DFT results

- mercuric fluoride (HgF₂) (P4/mmm): r²SCAN net magnetic moment μ 0.0 μ_B/atom
- UCo₂P₂ (I4/mmm): r²SCAN atomic volume 14 Å^3/atom
- (NH4)2S4 (P21212): r2SCAN+rVV10 density 1.36 g/cc, energy above the convex hull of competing phases 38 meV/atom, cohesive energy Ec 3.16 eV atom⁻¹
- Cu₂CdO₂ (C2/c): r²SCAN calculated band-gap energy 0.4 eV
- RbInTe₂ (I-4m2): r2SCAN+rVV10 atomic volume 37 Å^3/atom
- Sc₂Mn₃Al (P6₃/mmc): r²SCAN calculated band-gap energy 0.0 eV
- MoZnB (Cmcm): r²SCAN calculated band-gap energy 0.0 eV
- BeSe₂O₅ (C2/c): r2SCAN+rVV10 net magnetic moment μ 0.0 μ_B/atom
- SrVF₆ (Fm-3m), element: K: r2SCAN+U calculated band gap after filling with potassium 1.82 eV
- CuMn2S3 (Cmc21): r²SCAN formation energy from the elements -0.8 eV atom⁻¹
- MnOsIrGa (F-43m): r2SCAN with spin-orbit coupling, self-consistent K (self-consistent r2SCAN+SOC) 17.00 MJ/m³, MAE per magnetic atom (r2SCAN, self-consistent) 5.777 meV
- ScCo2 (Fd-3m), no spin: r²SCAN formation energy from the elements -0.1 eV atom⁻¹ [experiment: ScCo2 (Fd-3m): formation enthalpy -97.49 kJ/mol (powder, direct synthesis calorimetry)]
- β-rhenium tetrachloride (P2/c): r2SCAN+rVV10 atomic volume 24 Å^3/atom
- ScZn₃P₃ (R3m): r2SCAN+rVV10 atomic volume 18 Å^3/atom
- modified-fluorite ruthenium dioxide: r²SCAN bulk modulus B 267 GPa [experiment: bulk modulus 399 GPa (cubic Pa-3)]
- LiSrAlAs₂ (I-4m2), element: Sr: a learned potential, harmonic, on a structure that the potential relaxed and DFT didn't minimum optical mode frequency at Γ from a machine-learning force field (MLFF, imaginary modes negative) 83 cm⁻¹, maximum phonon frequency at Γ from a machine-learned interatomic potential (no NAC) 435 cm⁻¹, phonon ω_min over cell-doubling q (ML potential, < 0 if imaginary) 37 cm⁻¹, imaginary soft-mode frequency from an ML potential (most negative value, 0 if none) 0 cm⁻¹, upper limit of the phonon spectrum predicted by an ML potential 473 cm⁻¹, average phonon frequency from a machine-learning interatomic potential 212 cm⁻¹
- NaBa₂OsO₆ (Fm-3m): r²SCAN site magnetic moment (max.) 0.44 Bohr magnetons, saturation magnetization 0.08 T [experiment: net moment 0.02 μB/atom (in a saturating field, roughly, the net moment of a canted antiferromagnet, at a low temperature, by magnetisation measurements, on a single crystal)]
- LuTh₂Te₇ (P2₁/m): r2SCAN+rVV10 density 7.85 g/cc, energy above the convex hull of competing phases 15 meV/atom, cohesive energy Ec 4.77 eV atom⁻¹, density of states at the Fermi level 0.13 per eV per atom
- TiMoB₄ (P6/mmm), compare: mixture: GGA-PBE band-gap energy calculated with the Perdew–Burke–Ernzerhof functional 0.00 eV
- Rb₂Zn(CO₃)₂ (R-3m): r²SCAN net magnetic moment μ 0.0 μ_B/atom
- bütschliite K₂Ca(CO₃)₂: GGA-PBE net magnetic moment μ 0.0 μ_B/atom
- ordered Sr₀.₅Ca₀.₅Ru₂As₂ (C2/m): r²SCAN modulus of elasticity in shear 49 GPa, elastic modulus 122 GPa
- KTi₂F₇ (I4/mmm): r²SCAN site magnetic moment (max.) 0.64 Bohr magnetons, saturation magnetization 0.00 T, energetic preference for ferromagnetism over the lowest-lying alternative ordering -22 meV per magnetic atom
- HfVMo (Imma): GGA-PBE density 10.49 g/cc, energy above the convex hull of competing phases -59 meV/atom, cohesive energy Ec 6.18 eV atom⁻¹, density of states at the Fermi level 1.18 per eV per atom
- Rb₂PoCl₆ (P4₂/m): HSE06 calculated minimum direct band gap 4.65 eV
- CsAuO (Cmcm): r2SCAN+rVV10 formation energy from the elements -0.9 eV atom⁻¹
- CsFeO2 (I-42d): r2SCAN+U fit to orders, Monte Carlo Néel temperature TN from a fit to the energies of magnetic orderings 843 K
- BaTa2O3(AsO4)2 (R-3m): HSE06 calculated minimum direct band gap 4.42 eV
- Co₂O(PO₄) (C2/c): r2SCAN+U site magnetic moment (max.) 2.93 Bohr magnetons, saturation magnetization 0.00 T
- Mn₄AsCl₅ (Cmmm): r2SCAN+U net magnetic moment μ 0.0 μ_B/atom
- cesium hafnium iodide (Cs₂HfI₆) (Fm-3m): vdW-DF-cx formation energy from the elements -1.3 eV atom⁻¹
- CsFeTiO4 (Cm): r2SCAN+U net magnetic moment μ 0.0 μ_B/atom